Simulation summary

compound & space group & case & functional & result & expt. \\
\hline
MoSi & P4/nmm & lattice fixed to that of MoAl & GGA-PBEsol & N(E) within ~0.2 eV of E_F 0.319 states/eV per atom; average Fermi velocity 3.952 10⁵ m/s & - \\
wurtzite ZnO & P63mc & - & HSE & theoretical energy band gap 2.35 eV & band gap = 3.4 eV \\
KSnH & P2₁/m & - & vdW-DF-C09 & lowest zone-center optical phonon frequency (negative if imaginary) 73.72 cm-1 & - \\
Hg₂At₃Br & Cm & - & PET-MAD-S 1.6+D3(BJ) (machine-learned potential) & formation energy per atom -0.48 eV atom⁻¹ & - \\
stannite-type Cu₂HgSnS₄ & - & - & GGA-PBEsol & formation energy per atom -0.34 eV atom⁻¹ & - \\
L12 CrNi₃ & Pm-3m & - & MACE-MPA-0 (machine-learned potential) & cell volume per atom 11.3 Å³ per atom & - \\
ZrAg₃ & P6₃/mmc & - & r2SCAN+SOC & N(E) within ~0.2 eV of E_F 0.797 states/eV per atom & - \\
ZrGa₂Al & P4/mmm & - & HSE & lowest zone-center optical phonon frequency (negative if imaginary) 123.0 cm-1 & - \\